Calculated properties

Within PET-MAD-S 1.6 (machine-learned potential), YMgLaAg [F-43m, #216] (remark: without LO-TO splitting) is found to have a highest-frequency Γ mode without LO–TO splitting of 208 cm^-1.
Within LDA, MgIr2Ga [P4/mmm, #123] is found to have a calculated band-gap energy of 0.0 eV.
K2GeSeTe [P21/m, #11] was studied in LDA, where its formation energy equals -0.8 eV/atom.
Within PBEsol, AgZnSH [R-3m, #166] is found to have a bulk modulus B of 66 GPa.
H2Sn2SOI2 [Cm] was studied in DSH, where its calculated band-gap energy equals 2.8 eV.
Within r²SCAN, Mg2SbAsO6 [Cmcm, #63] is found to have an average electronic part of the relative permittivity of 3.314 and a long-wavelength refractive index n∞ averaged over polarisation directions of 1.821.
Mg3STe2 [Imm2, #44] was studied in r²SCAN, where its wavenumber of the lowest-lying optical phonon at the Brillouin zone centre (negative if imaginary) equals 56.86 cm^-1, its average electronic part of the relative permittivity equals 4.689 and its long-wavelength refractive index n∞ averaged over polarisation directions equals 2.165.
Within PBEsol, SnSi2Ge2O9 [C2] is found to have an average electronic part of the relative permittivity of 3.807 and a long-wavelength refractive index n∞ averaged over polarisation directions of 1.951.
Within MACE-MPA-0 (machine-learned potential), Gd3Cu2AgO6 [C2/m, #12] is found to have a formation energy of -2.4 eV/atom.
Y3RhGa3Si2 [P-62m, #189] was studied in r2SCAN+SOC, where its formation energy equals -0.9 eV/atom.
Within PBEsol, Cd3ZnTe3S [Pmm2] is found to have a bulk modulus B of 46 GPa.
CdZn4S3Te2 [R3m] was studied in HSE06 (remark: without LO-TO splitting), where its highest-frequency Γ mode without LO–TO splitting equals 331 cm^-1.
MgMo2O4 [Fd-3m, #227] (at 9 GPa) was studied in r²SCAN, where its volume per atom equals 11 Å3/atom.
Within PBEsol, ScCuOS [P4/nmm] is found to have a θD from elastic constants of 380.0 K.
SrZnSn3 [I4mm, #107] was studied in r²SCAN, where its bulk modulus B equals 48 GPa.
Within HSE06, Cs2Li2SSe [P4mm] is found to have a calculated band-gap energy of 3.4 eV.
BaCuP [P63/mmc, #194] was studied in r²SCAN, where its formation energy equals -0.9 eV/atom.
rutile SnO2 [P42/mnm] (-1.2% uniaxial strain along [100]) was studied in PBEsol (remark: without LO-TO splitting), where its highest-frequency Γ mode without LO–TO splitting equals 736 cm^-1. As measured, unstrained SnO2 (P42/mnm) has a highest zone-centre phonon of 781 cm⁻¹ (Raman).
Within r²SCAN, Ag2Sb2SeS5 [Cm, #8] is found to have a formation energy of -0.1 eV/atom.
ZrVI6 [P-31m, #162] (at 4 GPa) was studied in rVV10 (remark: not the ground state), where its net magnetization equals 0.3 μB per atom.
Within PET-OMat-S (machine-learned potential), SrCoF6 [R-3m, #166] is found to have a polycrystalline shear modulus in the Voigt-Reuss-Hill approximation of 15.48 GPa, a VRH Young's modulus of 42.13 GPa, a second-order elastic constant C11 of 58.88 GPa, a second-order elastic constant C12 of 43.85 GPa, a second-order elastic constant C13 of 34.09 GPa and a second-order elastic constant C33 of 127.3 GPa.
Within HSE06, Rb3SeO4F [P-43m, #215] is found to have a formation energy of -1.7 eV/atom.
SnBi2Se2Te2 [R3m, #160] was studied in r2SCAN+rVV10, where its formation energy equals -0.3 eV/atom.
Within r²SCAN, VW2TiSi8 [P4/mmm, #123] is found to have an electronic density of states near the Fermi level (within about 0.4 eV) of 0.286 states/eV per atom.